[HSE06] Ba₂CdZnSb₂F₂ in P4̄m2: calculated least direct gap = 0.48 eV, calculated band gap with spin-orbit coupling = 0.24 eV, calculated least direct gap with spin-orbit coupling = 0.24 eV
[r2SCAN+rVV10] C8H6BrN3O in P-1: calculated least direct gap = 3.07 eV
[HSE06] Tl₂SnCl₆ (thallium hexachlorostannate) in Fm3̄m: calculated least direct gap = 3.69 eV, calculated band gap with spin-orbit coupling = 3.46 eV, calculated least direct gap with spin-orbit coupling = 3.67 eV
[HSE06] NiFe₂Br₈ in C2/m: calculated least direct gap = 2.79 eV
[HSE06] C₄H₈N₂O₂ in Pbca: calculated least direct gap = 6.04 eV, calculated band gap with spin-orbit coupling = 6.04 eV
[HSE06] Ca(O₂)₂ (calcium superoxide) in P2/m: calculated least direct gap = 2.35 eV
[r2SCAN] Na₂AgScF₆ in R3: calculated least direct gap = 3.82 eV
[HSE06] Li₃Y₃HfS₈ in R3̄m: calculated least direct gap = 2.62 eV, calculated band gap with spin-orbit coupling = 2.59 eV, calculated least direct gap with spin-orbit coupling = 2.59 eV
[r2SCAN+rVV10] AgSe₂Br₆ in P1̄: calculated least direct gap = 0.31 eV
[HSE06] BaCu₂HfSe₄ in I222: calculated least direct gap = 2.20 eV, calculated band gap with spin-orbit coupling = 1.96 eV, calculated least direct gap with spin-orbit coupling = 2.15 eV
[r2SCAN] CdBeO₂ in Pna2₁: calculated least direct gap = 2.11 eV
[HSE06] nickelboussingaultite ((NH₄)₂Ni(SO₄)₂·6H₂O): calculated least direct gap = 6.67 eV
[HSE06] TbFe₃(BO₃)₄ (terbium iron borate) in P3₁21 (remark: 4f levels left out): calculated least direct gap = 3.77 eV
[HSE06] Zr₃Sn₂S₈ in C2/m: calculated least direct gap = 1.39 eV, calculated band gap with spin-orbit coupling = 1.02 eV, calculated least direct gap with spin-orbit coupling = 1.38 eV
[HSE06] Li₃TmBi₂Se₆ in C2/m (remark: 4f levels left out): calculated least direct gap = 2.52 eV
[GW (G0W0@r2SCAN)] johannsenite (CaMnSi₂O₆): calculated least direct gap = 5.59 eV, calculated band gap with spin-orbit coupling = 5.39 eV, quasiparticle weight at valence top = 0.77, quasiparticle weight at conduction bottom = 0.85
[HSE06] Rb4IrO5 in I4: calculated least direct gap = 2.43 eV
[HSE06] PbNiIO6 in P312: calculated least direct gap = 1.74 eV, calculated band gap with spin-orbit coupling = 1.68 eV
[r2SCAN+rVV10] Na₂InAlS₄ in I4̄: calculated least direct gap = 3.21 eV
[HSE06] full-Heusler Fe₂TiGe in Fm3̄m: calculated least direct gap = 1.79 eV, calculated band gap with spin-orbit coupling = 1.75 eV
[HSE06] Tl₂Pb₂Te₃ in C2/m: calculated least direct gap = 1.20 eV, calculated band gap with spin-orbit coupling = 0.42 eV, calculated least direct gap with spin-orbit coupling = 0.62 eV
[HSE06] TlPb₂YBr₈ in P2/m: calculated least direct gap = 3.66 eV, calculated band gap with spin-orbit coupling = 2.83 eV, calculated least direct gap with spin-orbit coupling = 3.19 eV
[HSE06] Ho₃GaO₆ in Cmc2₁ (remark: 4f levels left out): calculated least direct gap = 5.47 eV
[HSE06] C7H5CaNO5 in P21/c: calculated least direct gap = 5.12 eV, calculated band gap with spin-orbit coupling = 5.12 eV
[HSE06] KBeP₃O₉ in P2₁2₁2₁: calculated least direct gap = 7.58 eV, calculated band gap with spin-orbit coupling = 7.58 eV
[r2SCAN+U] AcNpHfO₆ in P3̄1c: calculated least direct gap = 1.72 eV, calculated band gap with spin-orbit coupling = 1.33 eV
[HSE06] Rb₃NdTm₂Te₆ in C2/m (remark: 4f levels left out): calculated least direct gap = 2.60 eV
[HSE06] C12H16Cl2O2 in P21/c: calculated least direct gap = 4.48 eV, calculated band gap with spin-orbit coupling = 4.47 eV
[HSE06] Na₃Sc₃NpSe₈ in R3̄m: calculated least direct gap = 2.40 eV
[HSE06] Mg2V(PO4)(P2O7) in P21/c: calculated least direct gap = 3.37 eV
[HSE06] Na3Bi in Fm-3m: calculated least direct gap = 0.18 eV, calculated band gap with spin-orbit coupling = 0.00 eV [measured: Na3Bi (bilayer (two triple layers), (001) oriented, P63/mmc): band gap = 0.41 eV (few layers, film, 2 layers, 5 K, scanning tunnelling spectroscopy); Na3Bi (monolayer (single triple layer), (001) oriented, P63/mmc): band gap = 0.44 eV (monolayer, film, 5 K, scanning tunnelling spectroscopy)]
[HSE06] CaAg₂MgF₆ in P2₁/c: calculated least direct gap = 4.41 eV, calculated band gap with spin-orbit coupling = 4.19 eV